TiSi₃C₄ (Amm2, orthorhombic), +2% biaxial strain in the (001) plane
functional: r²SCAN
minimum optical phonon frequency ω_min at the Γ point (imaginary modes negative): 207.3 cm⁻¹
average lattice thermal conductivity at 300 K: 121.5 W m-1 K-1
lattice thermal conductivity (κ_xx + κ_yy + κ_zz)/3 at 300 K with one isotope per element: 133.6 W m-1 K-1

Na₂LiNbS₄ (P4̄2m, tetragonal)
functional: HSE
heat of formation: -1.22 eV per atom

GaAl2B2N5 (Imm2)
functional: HSE
calculated energy band gap: 3.82 eV

SrZnPd₂Ga (I4̄m2, tetragonal)
functional: PET-OMAD-S (machine-learned potential)
minimum optical phonon frequency ω_min at the Γ point (imaginary modes negative): 74.74 cm⁻¹

InGa2N2As (Imm2), -0.75% biaxial strain in the (001) plane
functional: HSE
N(E) within ~0.2 eV of E_F: 0.079 states/eV per atom
strain energy: 0.763 meV per atom
avg. in-plane stress (+ = tension): -1.082 GPa

LiFePb₂O₆ (R3, rhombohedral)
functional: MACE-MPA-0 (machine-learned potential)
bulk elastic modulus: 84 GPa

Zr₃Ir₂AgAl₃ (P6̄2m, hexagonal)
functional: MS2
calculated energy band gap: 0.00 eV

WN₂ (Fd3̄m, cubic), +1.2% biaxial strain in the (001) plane
functional: MS1
volume: 26.0 A^3/atom
observed: unstrained WN2 (R-3m): volume = 13.18 Å³/atom (diffraction)

Cs2TeCl4Br2 (I4/mmm)
functional: r2SCAN+D3(BJ)-ATM
hole effective mass (harmonic mean over directions): 1.404 m_0

ScGa₃Al₂ (P3̄m1, trigonal)
functional: GGA-PBEsol
N(E) within ~0.2 eV of E_F: 0.243 states/eV per atom
G_Hill: 45.08 GPa
Young's modulus (Voigt–Reuss–Hill average): 114.1 GPa
C11: 145.0 GPa
C12: 72.52 GPa
C13: 34.97 GPa

TaRu₃ (P6₃/mmc, hexagonal)
functional: r²SCAN
minimum optical phonon frequency ω_min at the Γ point (imaginary modes negative): 45.27 cm⁻¹

CsCl-type PdIn, +1.6% uniaxial strain along [110], other dimensions held
functional: HSE
minimum optical phonon frequency ω_min at the Γ point (imaginary modes negative): 125.3 cm⁻¹

PtFe₂Ni (R3̄m, rhombohedral)
functional: GGA-PBEsol
N(E) within ~0.2 eV of E_F: 0.886 states/eV per atom
average v_F: 3.498 10⁵ m/s
near-E_F spin polarization: -59.59 %
G_Hill: 97.57 GPa
Young's modulus (Voigt–Reuss–Hill average): 255.4 GPa
C11: 391.0 GPa

Na₃AuTe₂ (R3̄c, rhombohedral)
functional: r2SCAN+D4
remark: without LO-TO splitting
highest Γ-point phonon frequency: 200 cm⁻¹

ReB2-type RuB₂, +2% uniaxial strain along [0001]
functional: r²SCAN
minimum optical phonon frequency ω_min at the Γ point (imaginary modes negative): 173.9 cm⁻¹

SnHfO3 (R3m), started as R3c
functional: MS0
relative total energy (R3m phase taken as zero): -0.67 meV per atom

NaDyS₂ (R3̄m, rhombohedral), +2% biaxial strain in the (11-20) plane
functional: MACE-MPA-0 (machine-learned potential)
minimum optical phonon frequency ω_min at the Γ point (imaginary modes negative): 102.8 cm⁻¹

BaSr₂Sb₂ (P3̄m1, trigonal)
functional: vdW-DF3-opt1
minimum optical phonon frequency ω_min at the Γ point (imaginary modes negative): 72.16 cm⁻¹

ordered In₀.₅Al₀.₅Sb (R3m, rhombohedral)
functional: r²SCAN
calculated energy band gap: 0.78 eV

In₄GaP₂Sb₃ (R3m, rhombohedral), +2.4% biaxial strain in the (0001) plane
functional: HSE
strain energy: 11.66 meV per atom
avg. in-plane stress (+ = tension): 2.496 GPa

2H-WTe2 (P63/mmc), -1% uniaxial strain along [0001]
functional: r2SCAN+rVV10
remark: without LO-TO splitting
highest Γ-point phonon frequency: 246 cm⁻¹

Hf₂Pd₃Ag (P4mm, tetragonal)
functional: r²SCAN
N(E) within ~0.2 eV of E_F: 0.331 states/eV per atom
isotropically averaged Drude plasma energy: 4.262 eV
ω_p (basal plane): 4.550 eV
free-carrier plasma energy in the c direction: 3.619 eV
ρ_0λ averaged over transport directions: 17.79 10⁻¹⁶ Ω m²
ρλ figure of merit for basal-plane transport: 15.26 10⁻¹⁶ Ω m²

CoP₂O₆ (P3̄1m, trigonal)
functional: HSE
remark: not the ground state
heat of formation: -2.00 eV per atom

NaIrTe₂ (P6₃/mmc, hexagonal)
functional: LDA
calculated energy band gap: 0.35 eV

WC-type NbN (P-6m2), -3% biaxial strain in the (10-10) plane
functional: PET-OMat-S (machine-learned potential)
volume: 10.6 A^3/atom
observed: unstrained NbN (P-6m2): volume = 10.44 Å³/atom (diffraction)

CuAgZnSiSTe₃ (P1, triclinic)
functional: HSE
volume: 26.0 A^3/atom

TiO (P6̄2m, hexagonal), -2.4% biaxial strain in the (10-10) plane
functional: PET-MAD-S 1.6 (machine-learned potential)
strain energy: 18.00 meV per atom
avg. in-plane stress (+ = tension): -11.96 GPa

BeGaAlSe₄ (I4̄, tetragonal)
functional: B3LYP+SOC
calculated energy band gap: 2.77 eV

NaPt₂Se₃ (R3̄m, rhombohedral)
functional: LDA
calculated E_g^dir: 0.455 eV

KAgTe (P-6m2)
functional: LDA
calculated energy band gap: 0.26 eV

In₂GaAlAs₄ (Pmm2, orthorhombic)
functional: PET-MAD-S 1.6 (machine-learned potential)
volume: 25.5 A^3/atom

Y5In (P4/mmm)
functional: HISS
N(E) within ~0.2 eV of E_F: 1.212 states/eV per atom